{"formula": "CdTe (cadmium telluride)", "sg": "P4_2/mnm", "xc": "GLLB-SC", "direction-averaged hole mass mh (harmonic mean) [m_0]": 0.252, "experimental value": "CdTe (F-43m): hole mass 0.72 mₑ (of the heavy hole)"}
{"formula": "Cu3AgCd2Si2S8", "sg": "C2", "xc": "r2SCAN", "volume [Å^3/atom]": 19.8}
{"formula": "MnRh2WO8", "sg": "Cmmm", "xc": "HSE06", "largest local magnetic moment (spin contribution) [Bohr magnetons]": 3.080}
{"formula": "LaNiGe", "sg": "P63/mmc", "xc": "PET-OMat-S (machine-learned potential)", "remark": "without LO-TO splitting", "highest phonon wavenumber at q = 0 (without LO–TO splitting) [cm⁻¹]": 230}
{"formula": "Ba4BiO6", "sg": "R-3c", "case": "+2.4% biaxial strain parallel to (10-10)", "xc": "PBEsol", "volume [Å^3/atom]": 19.0}
{"formula": "CaIrO3-type magnesium metagermanate", "case": "+0.5% biaxial strain parallel to (001)", "xc": "r2SCAN", "effective mass of electrons [m_0]": 0.31}
{"formula": "SbAl4PAs4", "sg": "Imm2", "xc": "r2SCAN-L", "ΔEf [eV per atom]": -0.36}
{"formula": "PbVO3", "sg": "P21/m", "case": "spins alternating (010) planes", "xc": "r2SCAN", "volume [Å^3/atom]": 14.9, "experimental value": "PbVO3 (P4mm): volume 13.45 Å³/atom (90 K, diffraction)"}
{"formula": "β-lead monoxide", "case": "+1.6% axial strain along [001] at fixed cross-section", "xc": "LDA", "effective mass of electrons [m_0]": 0.38}
{"formula": "Cu7Pb", "sg": "I4/mmm", "case": "at the lattice parameters of Fe7Pb", "xc": "PBEsol", "electronic DOS in a window of about ±0.2 eV centered on the Fermi energy [states/eV per atom]": 0.303, "elastic modulus C11 [GPa]": 256.2, "elastic modulus C12 [GPa]": 74.71, "elastic modulus C13 [GPa]": 170.4, "elastic modulus C33 [GPa]": 173.2}
{"formula": "GeBi2Se2Te2", "sg": "R-3m", "case": "6 GPa", "xc": "r2SCAN", "lattice parameter a [Å]": 3.957, "c lattice constant [Å]": 39.80, "ρ [g/cm³]": 8.343, "average nearest-neighbour interatomic distance [Å]": 2.851, "minimum first-shell coordination distance d_min of Bi [Å]": 2.887, "distance from Bi to its farthest first-shell neighbor [Å]": 2.887}
{"formula": "ordered Mg0.5Cd0.25Zn0.25Te", "sg": "Cm", "xc": "HSE06", "volume [Å^3/atom]": 32.9}
{"formula": "ZrFeCoGa", "sg": "F-43m", "xc": "RPA@r2SCAN", "ΔEf [eV per atom]": -0.36}
{"formula": "87R-silicon carbide", "sg": "R3m", "case": "(0001)-plane biaxial strain: +2.4%, cell clamped out of plane", "xc": "r2SCAN+D4", "calculated direct band gap [eV]": 3.475, "experimental value": "unstrained SiC (3C, F-43m): smallest direct gap 6.0 eV (298 K)"}
{"formula": "Cs2BaSrTe2F2", "sg": "P4mm", "xc": "evGW0@PBEsol", "calculated direct band gap [eV]": 2.631}
{"formula": "Al3B5N6As2", "sg": "Pmm2", "xc": "r2SCAN+D3(BJ)", "ΔEf [eV per atom]": -0.39}
{"formula": "Ba2TlSbO6", "sg": "P4/mmm", "case": "P4/mmm ordering, 33% unlike pairs", "xc": "SCAN", "remark": "doubtful: it includes the strain energy of another functional's geometry", "ΔE relative to the Fm-3m configuration [meV atom⁻¹]": 66.34}
{"formula": "Ba2SrIn3Ge3H3", "sg": "R3", "xc": "HSE06", "energy at which optical absorption first reaches 10 per micrometre [eV]": 1.658, "power reflection coefficient at 589 nm [%]": 40.62, "refractive index at 589 nm": 4.313, "Im(ñ) at 589 nm": 0.909, "refractive index at 193 nm": 0.859, "Im(ñ) at 193 nm": 1.943}
{"formula": "rock-salt cadmium(II) oxide", "xc": "PBEsol", "lattice parameter a [Å]": 4.703, "ρ [g/cm³]": 8.201, "average nearest-neighbour interatomic distance [Å]": 2.351, "experimental value": "a = 4.71 Å (NaCl type), density 8.15 g/cm³ (cubic, 298 K)"}
{"formula": "Pt5InAl4", "sg": "P4/mmm", "xc": "r2SCAN-L", "volume [Å^3/atom]": 15.3}
{"formula": "BaSrTiRuO6", "sg": "F-43m", "case": "[111] axis strained uniaxially by +4.5%", "xc": "MS-PBEl", "electronic DOS in a window of about ±0.2 eV centered on the Fermi energy [states/eV per atom]": 0.227, "near-EF spin polarization [%]": -99.85, "largest local magnetic moment (spin contribution) [Bohr magnetons]": 1.387}
{"formula": "Cr3FeCo4", "sg": "Pmm2", "xc": "r2SCAN", "ρ [g/cm³]": 8.999, "average nearest-neighbour interatomic distance [Å]": 2.410}
{"formula": "Li2YScTe4", "sg": "Imma", "xc": "BLYP", "remark": "doubtful: it includes the strain energy of another functional's geometry", "ΔE relative to the P2/m configuration [meV atom⁻¹]": -0.054}
{"formula": "MnFeGe", "sg": "P6_3/mmc", "xc": "PBEsol+DMFT", "largest lasting magnetic moment of any d shell in the paramagnetic regime [Bohr magnetons]": 2.618, "largest instantaneous d-shell moment m_inst [Bohr magnetons]": 2.996}